| compound | space group | case | experiment | theory | remark | result |
|---|---|---|---|---|---|---|
| LaRhGe2(110) | Cmcm | - | - | r²SCAN+rVV10 | - | work function 3.21 eV |
| Sc2Au | Pnma | - | - | r²SCAN | - | shear modulus of elasticity 36 GPa; Young's modulus E 95 GPa |
| diamond cubic Si | Fd-3m | - | band gap = 1.1 eV (diamond cubic) | HSE | - | calculated band-gap energy 1.14 eV |
| Ga27As26Te | F-43m | - | - | r²SCAN | - | density 5.26 g/cm³; energy relative to competing phases 23 meV per atom; cohesive energy 3.27 eV atom⁻¹; DOS(EF) 0.10 per eV per atom |
| antiperovskite Ba3SnO(110) | - | - | - | r²SCAN+rVV10 | - | work function 1.70 eV |
| La2SbTe | P4/mmm | - | - | r²SCAN+rVV10 | - | density 6.40 g/cm³; energy relative to competing phases 0 meV per atom; cohesive energy 5.16 eV atom⁻¹; DOS(EF) 0.41 per eV per atom |
| wurtzite AlN | P63mc | Zn on Al's site | - | the study of a defect (r²SCAN, against HSE06's band edges, with one trapped carrier's self-interaction removed) | - | defect formation energy E_f (EF at midgap, most favorable chemical potentials) 1.15 eV; defect-related photoluminescence (PL) peak energy 3.76 eV; classical carrier capture barrier ΔEb 6.66 eV |
| high-temperature monoclinic bismuth phosphate | - | - | - | r²SCAN | - | net magnetic moment μ 0.00 μ_B/atom |
| BaAlGeH | P3m1 | - | - | HSE | - | calculated band-gap energy 1.21 eV |
| CaRhSn2(021) | Cmcm | - | - | r²SCAN+rVV10 | - | work function 3.56 eV |
| SrGaSiH(01-12) | P3m1 | - | - | r²SCAN+rVV10 | may be polar | surface energy per unit area 1.07 J/m2 |
| CdZn3Se4 | P-43m | substitutional Ag impurity at the Zn site | - | r²SCAN, against HSE06's band edges | - | acceptor ionization energy 0.68 eV; deepest defect energy level (above the VBM or below the CBM, whichever is closer) 0.68 eV |
| AlB2-type niobium diboride(11-22) | - | - | NbB2 (P6/mmm): work function = 3.65 eV (probably effective work function, type uncertain, thermionic emission) | r²SCAN+rVV10 | - | work function 4.40 eV |
| orthorhombic osmium diboride | - | - | volume = 9.18 Å³/atom (diffraction) | r²SCAN+rVV10 | - | average volume per atom 9.1 Å³/atom |
| RuSi31 | I-43m | - | - | r²SCAN | - | compression modulus 98 GPa |
| YMg2Ge2 | P4/mmm | (111) surface | - | r²SCAN | - | surface energy per unit area 0.88 J/m2 |
| HfAu2Zn(211) | Fm-3m | - | - | r²SCAN+rVV10 | - | surface energy per unit area 1.79 J/m2 |
| Ba2AgO2Cl | R-3m | - | - | r²SCAN | - | average volume per atom 26.0 Å³/atom |
| Zn16S15Br | I-43m | - | - | r²SCAN | - | average volume per atom 20.1 Å³/atom |
| Ca15CuS16 | I4/mmm | - | - | r²SCAN | - | average volume per atom 22.7 Å³/atom |
| Mg26CrO27 | I4/mmm | - | - | r²SCAN | - | formation energy -2.94 eV atom⁻¹ |
| Au2HfAl(331) | Fm-3m | - | - | r²SCAN+rVV10 | perhaps lowered by a distortion | surface energy per unit area 1.56 J/m2 |
| CaIr2Ge2(105) | I4/mmm | - | - | r²SCAN+rVV10 | - | surface energy per unit area 1.51 J/m2 |
| Pa3Al | I4/mmm | (100) surface | - | r²SCAN+rVV10 | - | surface energy per unit area 1.99 J/m2 |